Simulation summary

Calculations on hexagonal NiO3Sr (P6_3mc) (ε_biax = -0.75% in the (11-20) plane) with r²SCAN yield a strain energy of 1.046 meV atom⁻¹ and an average in-plane normal stress (+ tensile, − compressive) of -1.553 GPa. With GGA-PBEsol, we obtain for tetragonal Co8Nb (I4/mmm) (in the MnCo8 lattice) a DOS near E_F (about ±0.2 eV) of 1.090 states/eV per atom, a near-E_F spin polarization of -61.30 % and a largest on-site spin moment of 1.405 Bohr magnetons. With PET-OMat-S (machine-learned potential), we obtain for Mn2Pt2PdNi (P4mm) an enthalpy of formation of -0.2 eV per atom. With vdW-DF-cx, we obtain for trigonal O2PbS2SrZn2 (P3m1) an electron band mass of 0.28 m_e. Calculations on monoclinic Ni3P4PtTi3 (Cm) with evGW0@r2SCAN yield a theoretical min. direct gap of 1.131 eV. With r²SCAN, we obtain for EuFCl (P4/nmm) a magnetization M of 2.3 μB per atom. With PBEsol+SOC, we obtain for tetragonal CoMoSi (P4/nmm) a DOS near E_F (about ±0.2 eV) of 0.661 states/eV per atom. With revTPSS, we obtain for tetragonal FeMgSc2 (P4/mmm) a volume of 19 A^3/atom. With GGA-PBEsol, we obtain for Pb3Mg3S2Se4 (P-3m1) a hole eff. mass (directional harmonic avg.) of 0.203 m_e. With MGGAC, we obtain for hexagonal Bi2CoHf3Zr3 (P-62m) (ε_biax = +0.5% in the (0001) plane) a DOS near E_F (about ±0.2 eV) of 0.621 states/eV per atom. With HSE06+D3(BJ), we obtain for orthorhombic C14H9I (Pnma) (under 3 GPa) a volume of 10 A^3/atom. Experimentally, C14H9I (Pnma) at ambient pressure has a volume of 11.48 Å³/atom (293 K, diffraction). Calculations on monoclinic AsSb2SeY4 (P2/m) with r²SCAN yield a volume of 27 A^3/atom.